Computed values

Compound  Symmetry  Functional  Result  measured
La3PtZn3  Imm2  DFT (r2SCAN)  volume-normalised absorption cross-section of a small spherical particle in water over 400–700 nm 26 μm²/μm³; volume-normalised absorption cross-section of a small spherical particle in water over 700–1350 nm 4.8 μm²/μm³  -
C15H15N3O2  P-1  r2SCAN+rVV10  volume 8.9 Å3/atom  volume = 9.46 Å³/atom (120 K, diffraction)
Nb3Cr2Ru  P4/mmm  DFT (r2SCAN)  principal EFG component Vzz at the Cr site 1.37 ×10²¹ V/m²; asymmetry parameter η of the Cr EFG tensor 0.00; size of the Cr NMR quadrupolar coupling CQ 4.98 MHz; highest-frequency Cr NQR line 2.49 MHz; principal EFG component Vzz at the Ru site -2.29 ×10²¹ V/m²; asymmetry parameter η of the Ru EFG tensor 0.00  -
YPd4CuGa2  R-3m  DFT (r2SCAN)  shortest Pd–Cu distance 2.47 Å; shortest Pd–Ga distance 2.58 Å; shortest Y–Pd distance 2.94 Å  -
Ni4Ir3Zn  C2/m  DFT (r2SCAN)  plasma frequency 4.66 eV; vF,rms 3.43 ×10⁵ m/s; ρλ 8.67 ×10⁻¹⁶ Ω m²; minimum plasma frequency 3.63 eV; largest principal value of ωp 5.65 eV; ρλ along the most favorable axis 6.14 ×10⁻¹⁶ Ω m²  -
Sr2Pd6Ge  Fm-3m  DFT (r2SCAN)  ⟨q_Bader⟩(Sr) 1.36 e; ⟨q_Bader⟩(Pd) -0.50 e; ⟨q_Bader⟩(Ge) 0.27 e  -
RbMnOsO6  P312  DFT (r2SCAN)  E_coh (SOC) 4.74 eV atom⁻¹  -
Y3Mg  Immm  DFT (r2SCAN)  ⟨q_Bader⟩(Mg) -1.29 e  -